Computed values

1. TlCeSe2 (space group #166): r²SCAN shear modulus G 21 GPa, E 53 GPa
2. InGa2O3N (space group #160): HSE ΔEf -1.42 eV atom⁻¹
3. BeNiF6 (space group #148): r²SCAN+rVV10 bulk modulus 86 GPa
4. Ag (space group P2/m), no spin: r²SCAN+rVV10 volume per atom 18.3 Å^3/atom; vs experimental value: Ag (Fm-3m): volume 16.87 Å³/atom (diffraction)
5. nickel stannate (space group #33): HSE calculated energy band gap 2.86 eV
6. CsCuTeS3 (space group #12): r²SCAN+rVV10 ΔEf -0.47 eV atom⁻¹
7. Li4UO5 (space group #87): r²SCAN bulk modulus 87 GPa
8. LiSb4Te4 (space group P-3m1): r²SCAN+D4 ⟨γ⟩_Wulff 0.30 J m-2, Wulff area fraction of the main facet family 37 %, flatness of the equilibrium crystal habit 1.67, elongation of the crystal's equilibrium form 1, degree of sphericity of the equilibrium crystal habit 0.87, E_f of a 5 nm nanoparticle -0.171 eV atom⁻¹
9. VTcSi4 (space group #181): r²SCAN net magnetization 0.00 μB/atom
10. lead(II) molybdate (space group #141): HSE calculated energy band gap 3.97 eV
11. AcP (space group P63/mmc): r²SCAN calculated smallest direct gap 0.47 eV
12. Ti2AlSi3 (space group Amm2), (001) surface, slab: large: learned potential, on a structure that it relaxed and DFT didn't machine-learning force field (MLFF) adsorption energy ΔE_ads of H at a geometry relaxed only with the MLFF 0.24 eV